Calculated properties

## GaCu2BS4 (space group I-42m, tetragonal)
the RPA on the volume (on r2SCAN's orbitals) results
volume in the random-phase approximation: 16.32 A^3/atom

## Zr3Co8Cu (space group R3m)
the RPA on the volume (on r2SCAN's orbitals) results
volume in the random-phase approximation: 13.50 A^3/atom

## NbZrGaO6 (space group P42nm, tetragonal)
the RPA on the volume (on r2SCAN's orbitals) results
volume in the random-phase approximation: 11.52 A^3/atom

## ZnZr (space group Pm-3m, cubic)
the RPA on the volume (on r2SCAN's orbitals) results
volume in the random-phase approximation: 18.27 A^3/atom
experimental value: volume 18.56 Å³/atom (diffraction)

## švenekite (CaH4As2O8)
the RPA on the volume (on r2SCAN's orbitals) results
volume in the random-phase approximation: 10.79 A^3/atom
experimental value: volume 10.99 Å³/atom (diffraction)

## SnMgP2 (space group I-42d, tetragonal)
the RPA on the volume (on r2SCAN's orbitals) results
volume in the random-phase approximation: 24.53 A^3/atom

## Mg2Al2SiO5(OH)4 (space group P21)
the RPA on the volume (on r2SCAN's orbitals) results
volume in the random-phase approximation: 9.54 A^3/atom

## Mn2ThGe2 (space group I4/mmm, tetragonal)
the RPA on the volume (on r2SCAN's orbitals) results
volume in the random-phase approximation: 18.57 A^3/atom